## B20-type manganese monogermanide, -2% biaxial strain in the (111) plane
DFT-PBEsol results
computed band gap: 0.00 eV
experiment: unstrained MnGe (P213): band gap 0 eV (a metal, no gap)

## AgAu<sub>7</sub>CuSn<sub>2</sub> (Cm, #8)
HSEsol results
computed band gap: 0.00 eV

## YLaAl<sub>4</sub> (F-43m, #216)
DFT-PBEsol results
computed band gap: 0.00 eV

## Cd2SnPbAs2Sb2 (P1)
SCAN results
computed band gap: 0.00 eV

## AlAuB<sub>4</sub> (P6/mmm, #191), at 12 GPa
HSE12s results
computed band gap: 0.00 eV

## C<sub>16</sub>H<sub>8</sub>F<sub>6</sub>O<sub>6</sub>S<sub>2</sub> (P-1, #2)
RS-DDH results
computed band gap: 4.36 eV

## Rb<sub>6</sub>H<sub>4</sub>ClF (C2/m, #12), on the lattice of K6H4ClF
evGW0@r²SCAN results
computed band gap: 6.29 eV

## TiW5Al2 (P-4m2)
vdW-DF2 results
computed band gap: 0.00 eV